{"compound": "Pb3Sn2CdTe6", "space_group": "C2/m", "method": "MACE-MPA-0 (machine-learned potential)", "formation enthalpy [eV/atom]": -0.37}
{"compound": "Pb2Cu2ZnO2S2", "space_group": "I4/mmm, tetragonal", "method": "GGA-PBEsol", "formation enthalpy [eV/atom]": -0.70}
{"compound": "Ti2Ta2N3", "space_group": "I4/mmm, tetragonal", "method": "LAK", "remark": "doubtful: it includes the strain energy of another functional's geometry", "formation enthalpy [eV/atom]": -1.34}
{"compound": "YNbO4", "space_group": "I41/amd, tetragonal", "method": "GGA-PBEsol", "formation enthalpy [eV/atom]": -3.18}
{"compound": "MnPtPdNi5", "space_group": "P4/mmm, tetragonal", "method": "PET-OMat-S (machine-learned potential)", "formation enthalpy [eV/atom]": -0.06}
{"compound": "TiV3C3", "space_group": "R3m, rhombohedral", "method": "PET-MAD-S 1.6 (machine-learned potential)", "formation enthalpy [eV/atom]": -0.64}
{"compound": "CaNiN", "space_group": "P42/mmc, tetragonal", "method": "optB86b-vdW", "formation enthalpy [eV/atom]": -0.82}
{"compound": "SnC", "space_group": "Fm-3m", "method": "TM", "remark": "doubtful: it includes the strain energy of another functional's geometry", "formation enthalpy [eV/atom]": 1.01}
{"compound": "CrCoGe", "space_group": "P-62m, hexagonal", "method": "r²SCAN", "remark": "doubtful: it relaxed to a cell whose proportions differ from the given one's by over 8%", "formation enthalpy [eV/atom]": -0.11}
{"compound": "Au2Al2GeO6", "space_group": "C2/m, monoclinic", "method": "GGA-PBEsol", "formation enthalpy [eV/atom]": -1.81}
{"compound": "Pb3Se4", "space_group": "Pbam, orthorhombic", "method": "GGA-PBEsol", "formation enthalpy [eV/atom]": -0.32}
{"compound": "CoPt2Al4", "space_group": "C2/m, monoclinic", "method": "SevenNet-0 (machine-learned potential)", "formation enthalpy [eV/atom]": -0.66}
{"compound": "BiSb5S2Te7", "space_group": "Cm", "method": "LDA", "remark": "doubtful: it includes the strain energy of another functional's geometry", "formation enthalpy [eV/atom]": -0.12}
{"compound": "ordered In0.25Ga0.75P0.5Sb0.5", "space_group": "I-4m2, tetragonal", "method": "r²SCAN", "formation enthalpy [eV/atom]": -0.25}
{"compound": "Bi2Se3", "space_group": "R-3m, rhombohedral", "method": "PET-OMAD-S (machine-learned potential)", "formation enthalpy [eV/atom]": -0.01, "measured": "formation enthalpy = -139 kJ/mol, or -0.289 eV per atom (at 298 K, by electromotive force measurements)"}
{"compound": "Ba8LaYO10", "space_group": "P4, tetragonal", "method": "MACE-MPA-0 (machine-learned potential)", "formation enthalpy [eV/atom]": -2.72}